First-principles data

- CsH2PO4 [P21/m]: PBE+D3(BJ) calculated widest gap near the Fermi level 5.444 eV, calculated gap between filled and empty levels 5.444 eV
- KTaO3 [Pm-3m]: PBE calculated widest gap near the Fermi level 2.108 eV, calculated gap between filled and empty levels 2.108 eV; vs experiment: band gap = 3.5 eV (perovskite, approximate)
- Cd7ZnSe8 [P3m1], Hg substituting for Cd (site 5 of 7), 1 in 21: HSE06@PBE calculated widest gap near the Fermi level 1.353 eV, calculated gap between filled and empty levels 1.353 eV
- InAlO3 [R32], N substituting for O (4-fold site), 16.7% N: PBE+D3 calculated widest gap near the Fermi level 0.977 eV, calculated gap between filled and empty levels 0.569 eV
- hexagonal ZnSe (zinc selenide) [P6_422], neutral Se_i center, 24-atom cell: r²SCAN0 calculated widest gap near the Fermi level 1.720 eV, calculated gap between filled and empty levels 1.720 eV; vs experiment: undoped ZnSe (F-43m): band gap = 2.6 eV (0 K)
- CdI2-type magnesium bromide, In_Mg center, under -0.5% of biaxial strain in the (0001) plane, 11.1% In: PBEsol+D3 calculated widest gap near the Fermi level 1.882 eV, calculated gap between filled and empty levels 0.000 eV; vs experiment: undoped MgBr2 (P-3m1): band gap = 8.2 eV
- stishovite (silica), neutral O_i center, 24-atom cell: PBE calculated widest gap near the Fermi level 5.229 eV, calculated gap between filled and empty levels 5.229 eV; vs experiment: undoped SiO2 (P42/mnm): optical gap = 8.75 eV (single crystal, 290 K, optical absorption threshold)
- rhombohedral Ba2O16Zr7 [R-3], Hf_Zr center (6-fold site), 1 in 7: PBEsol calculated widest gap near the Fermi level 3.793 eV, calculated gap between filled and empty levels 3.793 eV
- 3R-MoSSe [R3m], Sb_Se center, 8.33% Sb: vdW-DF-cx calculated widest gap near the Fermi level 0.559 eV, calculated gap between filled and empty levels 0.000 eV; vs experiment: MoSSe (Janus 1H monolayer, P3m1): optical gap = 1.75 eV (monolayer, 77 K, photoluminescence)
- Hf2N2ClBr [R3m]: HSE06 calculated widest gap near the Fermi level 3.024 eV, calculated gap between filled and empty levels 3.024 eV
- rhombohedral ordered AlP0.5As0.25Sb0.25 [R3m]: PBE0 calculated widest gap near the Fermi level 1.656 eV, calculated gap between filled and empty levels 1.656 eV
- rhombohedral Al2O3 (alumina) [R-3], neutral H_i center, 70-atom cell: r2SCAN calculated widest gap near the Fermi level 6.753 eV, calculated gap between filled and empty levels 0.000 eV; vs experiment: undoped Al2O3 (α (corundum), R-3c): band gap = 9.0 eV (approximate value)
- monoclinic As2Ga3Sb [Cm], neutral Sb_As center (site 1 of 4), 36-atom cell: r²SCAN0 calculated widest gap near the Fermi level 2.065 eV, calculated gap between filled and empty levels 2.065 eV
- PbSi2N4 [I-42d]: HSE06+D3(BJ) (remark: doubtful) calculated widest gap near the Fermi level 2.022 eV
- tetragonal ordered Hf0.5Zr0.5O2 [I4_1/a], neutral Zr_i center, 24-atom cell: HSE06@PBE calculated widest gap near the Fermi level 2.910 eV, calculated gap between filled and empty levels 1.254 eV
- MgI2 (magnesium iodide), Te_I center in a sheet, 1 in 24: HSE06 calculated widest gap near the Fermi level 3.132 eV, calculated gap between filled and empty levels 0.857 eV, net spin moment of the cell 1 μB, largest spin moment on one atom 0.410 μB
- monoclinic Cd3Mg2Te6Zn [P2], Bi_Cd center (site 1 of 2), 1 in 6: HSE03 calculated widest gap near the Fermi level 0.895 eV, calculated gap between filled and empty levels 0.180 eV, largest spin moment on one atom 0.317 μB
- rock-salt RbI [Fm-3m], neutral Cu interstitial, 32-atom cell: HSE06 calculated widest gap near the Fermi level 2.837 eV, calculated gap between filled and empty levels 0.847 eV, net spin moment of the cell 1 μB, largest spin moment on one atom 0.242 μB; vs experiment: undoped RbI (rocksalt, Fm-3m): band gap = 6.1 eV
- cubic ordered KTa0.5Nb0.5O3 [Fm-3m]: HSE06@PBE calculated widest gap near the Fermi level 3.645 eV, calculated gap between filled and empty levels 3.645 eV; vs experiment: KTa0.5Nb0.5O3 (alloy): band gap = 3.6 eV
- orthorhombic HfO4Sn [Pmn2_1], In_Sn center, 1 in 4: LDA calculated widest gap near the Fermi level 2.399 eV, calculated gap between filled and empty levels 0.000 eV
- monoclinic ordered W0.75Mo0.25SSe [Pm]: rev-vdW-DF2 calculated widest gap near the Fermi level 0.797 eV, calculated gap between filled and empty levels 0.797 eV
- hexagonal La2O3 [P-3m1]: PBE0@PBE calculated widest gap near the Fermi level 6.354 eV, calculated gap between filled and empty levels 6.354 eV; vs experiment: band gap = 5.5 eV (optical edge)
- monoclinic Ge7Si5 [C2]: r²SCAN+rVV10 calculated widest gap near the Fermi level 0.709 eV, calculated gap between filled and empty levels 0.709 eV
- trigonal Cs3O8ScV2 [P-3m1], neutral v_O center (2-fold site), 28-atom cell: vdW-DF-cx calculated widest gap near the Fermi level 2.615 eV, calculated gap between filled and empty levels 0.310 eV